Calculated properties

| formula | symmetry | case | method | remark | result | lab value |
|---|---|---|---|---|---|---|
| trigonal scandium indium aluminum nitride ScInAlN3(11-20) surface | P3m1, #156 | 9.4 Å thick film | DFT-PBEsol | - | surface energy 2.16 J/m² | - |
| trigonal intermetallic Au2Ag(0001) surface | P-3m1, #164 | 21.1 Å thick film | PBEsol+D3(BJ) | - | work function 5.12 eV | - |
| α-CsPbI3 | Pm-3m | - | DFT-PBE | - | hole mass (harmonic mean over directions) 0.154 m_e | - |
| chalcopyrite magnesium silicon nitride(110) surface | - | 6.5 Å thick film | DFT-PBEsol | - | surface energy 2.21 J/m² | - |
| In2TeSe | Cm | sheet, 1 layer | PBE+D3(BJ) | - | calculated band gap 1.48 eV | - |
| tetragonal intermetallic NiCoAl4 | I422, #97 | - | DFT (LDA) | - | density of states within about 0.4 eV of the Fermi level 0.496 states/eV per atom | - |
| orthorhombic cesium potassium silver oxide CsKAg2O2 | Immm, #71 | - | DFT-PBEsol | - | electron effective mass 0.50 electron masses | - |
| MgZn2O3 | P63mc | neutral O vacancy (next to 4 Zn), 36-atom cell | DFT-PBE | - | mean outward shift of the defect site's first shell of neighbours -0.210 Å; largest shift of a host atom 0.279 Å | - |
| orthorhombic NbAg3Te2S2 | Cmm2, #35 | - | PET-OMAD-S (machine-learned potential) | - | bulk modulus 26 GPa | - |
| trigonal hafnium titanium sulfide HfTiS4 | P-3m1, #164 | Nb substituting for Ti (NbTi), substituted fraction x = 1/4 | DFT-PBEsol | doubtful | net spin moment of the cell 0.070 μB; largest spin moment on one atom 0.033 μB | - |
| tetragonal Zn4GeSiO8 | I-4, #82 | neutral O monovacancy (VO) (next to 1 Si), pure-element reservoirs, 28-atom supercell | DFT-PBEsol | - | formation energy 4.95 eV | - |
| L10 FeNi(110) surface | - | 3.5 Å thick film | DFT-r2SCAN | - | work function 4.58 eV | - |
| orthorhombic SrRuO3 (SRO) | Pnma, #62 | - | MACE-MPA-0 (machine-learned potential) | - | formation energy -1.93 eV per atom | - |
| η-Sn4Au(110) surface | Ccce, #68 | 11.6 Å thick film | DFT-PBEsol | - | calculated band gap 0.00 eV | - |
| cubic STO | Pm-3m, #221 | - | DFT-PBE | - | volume 12.2 Å³ per atom | volume 11.91 Å³/atom (diffraction) |
| cubic cesium rubidium tin iodide CsRbSnI6 | F-43m, #216 | - | DFT-PBE | - | volume 47.5 Å³ per atom | - |
| trigonal SnO2 (tin dioxide) | P-3m1, #164 | freestanding sheet, 3-layer stack | PBE+rVV10L | - | ionization energy 8.27 eV | SnO2 (rutile, P42/mnm): ionisation energy 8.5 eV |
| Mo2Se3Te | P3m1 | Bi substituting for Mo (next to 6 Se), 1 in 8 | DFT-HSE06 | doubtful | net spin moment of the cell 1 μB; largest spin moment on one atom 0.327 μB | - |
| tetragonal Hg2Cd3SeTe4(100) surface | I-4m2, #119 | 4.6 Å thick film | WC | - | ionization energy 5.28 eV | - |
| WPt2 | Immm | - | DFT-PBE | - | density of states within about 0.4 eV of the Fermi level 0.513 states/eV per atom | - |
| rhombohedral Ga2CO | R3m, #160 | - | DFT-PBEsol | - | formation energy -0.47 eV per atom | - |
| orthorhombic scandium indium gallium nitride Sc2InGa2N5 | Imm2, #44 | - | DFT-PBEsol | - | mean electronic relative permittivity 9.363; long-wavelength refractive index (mean over directions) 3.060 | - |
| hexagonal intermetallic Sc2In | P63/mmc, #194 | - | DFT (LDA) | - | density of states within about 0.2 eV of the Fermi level 1.373 states/eV per atom | - |
| hexagonal tantalum niobium carbide TaNbC2(11-20) surface | P-6m2, #187 | 9.1 Å thick film | DFT-PBE | - | density of states within about 0.2 eV of the Fermi level 0.561 states/eV per atom | - |
| GeSi2 | P3m1 | (11-20) surface, 7.8 Å film, hydrogen-capped | DFT-HSE06 | - | ionization energy 5.05 eV | - |
| tetragonal SiC (silicon carbide) | I4/mmm, #139 | neutral Si monovacancy (VSi), Si-rich chemical potentials, 32 atoms per supercell, biaxial ε_∥ = +2% in (001) | vdW-DF-cx | doubtful: it includes the strain energy of another functional's geometry | formation energy 2.37 eV | - |
| rhombohedral intermetallic AuAg | R-3m, #166 | neutral Au on the Ag site (AuAg), 32-atom host supercell | DFT (LDA) | - | density of states within about 0.4 eV of the Fermi level 0.277 states/eV per atom | - |
| PbSn4Se5 | I4/mmm | (100) surface, 4.2 Å film | MACE-MPA-0 (machine-learned potential) | - | surface energy 0.12 J/m² | - |
| orthorhombic scandium indium yttrium nitride Sc2InY2N5(010) surface | Immm, #71 | 4.7 Å thick film | revTPSS | - | calculated band gap 1.10 eV | - |
| cubic intermetallic CeZrNi4 | F-43m, #216 | vanadium substituting for Zr, substituted fraction x = 1/4 | DFT-PBEsol | - | density of states within about 0.4 eV of the Fermi level 1.335 states/eV per atom; spin polarisation near the Fermi level 10.29 %; net spin moment of the cell 4.266 μB; largest spin moment on one atom 2.221 μB | - |
| tetragonal Zr2Si (dizirconium silicide) | I4/mcm, #140 | (101) slab, 6.2 Å thick film | DFT (LDA) | doubtful: it includes the strain energy of another functional's geometry | surface energy 2.37 J/m² | - |
| tetragonal Rb3CsBr2I2 | I4mm, #107 | - | PET-OMat-S (machine-learned potential) | - | bulk modulus 12 GPa | - |